DFT results

Q: What does PBEsol give for KAg2PS4 [I-42m] (at 4 GPa)?
A: The lattice parameter a is 6.490 Å, the lattice parameter c is 7.626 Å, the ρ is 4.281 g/cm^3, the mean distance to the closest neighbouring atom is 2.285 Å, the shortest Ag–neighbor distance in the first coordination shell is 2.498 Å and the longest Ag bond length in the first coordination shell is 2.498 Å.
Experimentally, KAg2PS4 (I-42m) at ambient pressure has a = 6.598, c = 8.155 Å (single crystal, 293 K, single-crystal X-ray diffraction).

Task: estimate the PBE result for Tm5Co2Bi [I4/mcm].
Answer: lattice parameter a 7.403 Å and lattice parameter c 14.12 Å

Q: What does PBEsol give for HfTi2NbN4 [P2/m, No. 10] (under an applied pressure of 16 GPa)?
A: The lattice parameter a is 5.210 Å, the unit-cell parameter b is 3.005 Å, the lattice parameter c is 5.227 Å, the ρ is 9.098 g/cm^3, the mean distance to the closest neighbouring atom is 2.108 Å and the shortest Ti–neighbor distance in the first coordination shell is 2.087 Å.

Q: What does PBE give for YMn3Si2 [P6/mmm]?
A: The lattice parameter a is 9.039 Å and the lattice parameter c is 3.782 Å.

Q: What does PBEsol give for SnGe2 [C2/m, No. 12] (biaxially strained by +3% in the (001) plane)?
A: The lattice parameter a is 14.36 Å, the unit-cell parameter b is 4.345 Å, the lattice parameter c is 5.876 Å, the ρ is 5.301 g/cm^3, the mean distance to the closest neighbouring atom is 2.553 Å and the shortest Sn–neighbor distance in the first coordination shell is 2.657 Å.

Task: estimate the PBE result for Ti4GaC2Bi [P-6m2, No. 187].
Answer: lattice parameter a 3.187 Å, lattice parameter c 13.61 Å, ρ 6.852 g/cm^3, mean distance to the closest neighbouring atom 2.343 Å, shortest Ga–neighbor distance in the first coordination shell 2.858 Å and longest Ga bond length in the first coordination shell 3.187 Å

Q: What does PBE give for Ga5AlN6 [P31m, No. 157]?
A: The lattice parameter a is 5.547 Å, the lattice parameter c is 5.211 Å, the ρ is 5.497 g/cm^3 and the mean distance to the closest neighbouring atom is 1.940 Å.

Task: estimate the PBEsol result for Na2Ba2H3F3 [P-4m2].
Answer: lattice parameter a 4.187 Å, lattice parameter c 8.444 Å, ρ 4.269 g/cm^3, mean distance to the closest neighbouring atom 2.244 Å, shortest F–neighbor distance in the first coordination shell 2.107 Å and longest F bond length in the first coordination shell 2.145 Å

Q: What does PBE+D3(BJ) give for AlB5P6 [P-62m, No. 189] (under an applied pressure of 6 GPa)?
A: The lattice parameter a is 5.707 Å, the lattice parameter c is 6.101 Å, the ρ is 2.575 g/cm^3, the mean distance to the closest neighbouring atom is 1.875 Å, the shortest Al–neighbor distance in the first coordination shell is 2.155 Å and the longest Al bond length in the first coordination shell is 2.155 Å.

Task: estimate the PBE result for Mn6Rh7Ga16 [Fm-3m, No. 225].
Answer: lattice parameter a 12.15 Å

Task: estimate the PBE+U result for Ba3Nb2CrO9 [P-3m1, No. 164].
Answer: lattice parameter a 5.798 Å and lattice parameter c 7.106 Å

Q: What does PBE give for zircon-type TmVO4 (uniaxial strain ∥ [110]: +2%)?
A: The lattice parameter a is 7.179 Å, the lattice parameter c is 6.278 Å, the ρ is 5.832 g/cm^3, the mean distance to the closest neighbouring atom is 1.821 Å, the shortest O–neighbor distance in the first coordination shell is 1.723 Å and the longest O bond length in the first coordination shell is 1.723 Å.
In experiments on unstrained TmVO4 (tetragonal, I41/amd), a = 7.014, c = 6.223 Å.

Task: estimate the PBEsol result for MgLa2BiO6 [R-3, No. 148] (under an applied pressure of 12 GPa).
Answer: lattice parameter a 5.772 Å, lattice parameter c 13.33 Å, ρ 7.864 g/cm^3, mean distance to the closest neighbouring atom 2.080 Å, shortest La–neighbor distance in the first coordination shell 2.309 Å and longest La bond length in the first coordination shell 2.309 Å

Task: estimate the PBE result for willemite-II Si3N4 [I-43d, No. 220] (biaxially strained by -1.5% in the (111) plane).
Answer: lattice parameter a 6.440 Å, ρ 3.489 g/cm^3, mean distance to the closest neighbouring atom 1.738 Å, shortest N–neighbor distance in the first coordination shell 1.736 Å, longest N bond length in the first coordination shell 1.750 Å and relative change in the (111) interplanar spacing 0.673 %
Measurements on unstrained Si3N4 (amorphous) find a density of 3.1 g/cm³ (298 K).

Q: What does PBEsol give for LuAgZnP2 [P3m1, No. 156] (uniaxial strain ∥ [0001]: -1%)?
A: The lattice parameter a is 4.012 Å, the lattice parameter c is 6.463 Å, the ρ is 7.561 g/cm^3, the mean distance to the closest neighbouring atom is 2.526 Å, the shortest Ag–neighbor distance in the first coordination shell is 2.484 Å and the longest Ag bond length in the first coordination shell is 2.852 Å.

Task: estimate the PBEsol result for ordered Ge0.75Si0.25 [R-3m, No. 166] (biaxially strained by +1% in the (0001) plane).
Answer: lattice parameter a 4.005 Å, lattice parameter c 38.67 Å, ρ 4.562 g/cm^3, mean distance to the closest neighbouring atom 2.429 Å, shortest Ge–neighbor distance in the first coordination shell 2.406 Å and longest Ge bond length in the first coordination shell 2.454 Å